DFT-HSE06 gives AcO₄V (I4₁/a) a calculated lowest direct bandgap of 4.92 eV. Experimentally, As4S4 (monoclinic) has a density of 3.5 g/cm³ (298 K). HSE06+D3 predicts that beta-As₄S₄ (C2/c) has a calculated lowest direct bandgap of 2.28 eV and a ρ of 3.82 g/cm³. DFT-HSE06 predicts that sinhalite (AlBMgO₄) has a calculated lowest direct bandgap of 8.44 eV. When InPS4 (I-4) is measured, the band gap is 3.44 eV. DFT-HSE06 predicts that InPS4 (I-4) has a calculated lowest direct bandgap of 3.62 eV. DFT-HSE06 predicts that AsNaTe₂ (C2) has a calculated lowest direct bandgap of 1.28 eV. DFT-HSE06 predicts that ordered In₀.₇₅Al₀.₂₅N (Cm) has a calculated lowest direct bandgap of 1.47 eV, a ρ of 6.31 g/cm³ and an energy above the lowest-energy combination of other phases of 126 meV/atom. DFT-HSE06 gives NH₄HCO₂ (Pc) a calculated lowest direct bandgap of 6.46 eV. DFT-HSE06 predicts that chalcopyrite As₂BeSi has a calculated lowest direct bandgap of 1.66 eV. DFT-HSE06 gives As₃Cd₂PSi₂ (C2) a calculated lowest direct bandgap of 1.73 eV, a ρ of 4.79 g/cm³ and an energy above the lowest-energy combination of other phases of 3 meV/atom. Measurements on GeO2 (rutile, P42/mnm) find a band gap of 4.68 eV. DFT-HSE06 gives alpha-PbO2-type GeO₂ (Pbcn) a calculated lowest direct bandgap of 3.98 eV and a calculated band gap including spin-orbit coupling of 3.98 eV. DFT-HSE06 gives ordered Ba₀.₅Ca₀.₅Te₂ (I422) a calculated lowest direct bandgap of 1.90 eV. DFT-HSE06 gives Cs₂GaLi₃O₄ (Ibam) a calculated lowest direct bandgap of 5.54 eV and a calculated band gap including spin-orbit coupling of 5.51 eV. DFT-HSE06 predicts that Br₄CdCu₂ (I-42m) has a calculated lowest direct bandgap of 2.35 eV. In the lab, Cr2CuO4 (I41/amd) shows a density of 5.4 g/cm³ (tetragonal, 298 K). HSE06+D3 gives Cr₂CuO₄ (I4₁/amd) a calculated lowest direct bandgap of 2.30 eV, a ρ of 5.58 g/cm³ and an energy above the lowest-energy combination of other phases of -2 meV/atom. DFT-HSE06 predicts that GaO₃Si (P-31m) has a calculated lowest direct bandgap of 5.44 eV. DFT-HSE06 gives AsErOZn (P4/nmm) (remark: 4f levels left out) a calculated lowest direct bandgap of 1.76 eV. DFT-HSE06 gives Nd2Pt2O7 (Fd-3m) (remark: 4f levels left out) a calculated lowest direct bandgap of 3.14 eV. r2SCAN+U gives MoO₄Zr (I4₁/amd) a calculated lowest direct bandgap of 3.18 eV. DFT-HSE06 gives Li3WO4 (P2/c) a calculated lowest direct bandgap of 1.28 eV. DFT-HSE06 predicts that CuMgInTe3 (Cm) has a calculated lowest direct bandgap of 1.36 eV. DFT-HSE06 predicts that Ba₂HIO (P3m1) has a calculated lowest direct bandgap of 4.59 eV. DFT-HSE06 gives Li₇O₆Ta (R3) a calculated lowest direct bandgap of 6.36 eV and a calculated band gap including spin-orbit coupling of 6.09 eV. DFT-HSE06 predicts that Cr₂LiO₁₂P₃ (Cc) has a calculated lowest direct bandgap of 1.95 eV, a ρ of 3.17 g/cm³ and an energy above the lowest-energy combination of other phases of 85 meV/atom. DFT-HSE06 predicts that Ca₆NbO₈ (Fm-3m) has a calculated lowest direct bandgap of 1.70 eV. HSE06+D3 gives C₂₂H₄O₂F₈ (P-1) a calculated lowest direct bandgap of 2.90 eV, a ρ of 1.90 g/cm³ and an energy above the lowest-energy combination of other phases of 306 meV/atom. DFT-HSE06 gives antifluorite ORb₂ (Fm-3m) a calculated lowest direct bandgap of 3.36 eV and a calculated band gap including spin-orbit coupling of 2.68 eV. DFT-HSE06 predicts that O₆WY₂ (I-42m) has a calculated lowest direct bandgap of 5.88 eV. DFT-HSE06 predicts that F₅K₂Pd (P4/mmm) has a calculated lowest direct bandgap of 3.02 eV. DFT-HSE06 gives FMoNaO₃ (P2₁/m) a calculated lowest direct bandgap of 4.82 eV. r2SCAN+rVV10 predicts that O₅SiSr₃ (P4/ncc) (NM calculation) has a calculated lowest direct bandgap of 4.70 eV. DFT-HSE06 gives Ba₂SiTe₄ (P2₁/m) a calculated lowest direct bandgap of 1.90 eV. HSE06+D3 predicts that SrZrSe3 (Pnma) has a calculated lowest direct bandgap of 0.61 eV, a ρ of 5.65 g/cm³ and an energy above the lowest-energy combination of other phases of -14 meV/atom.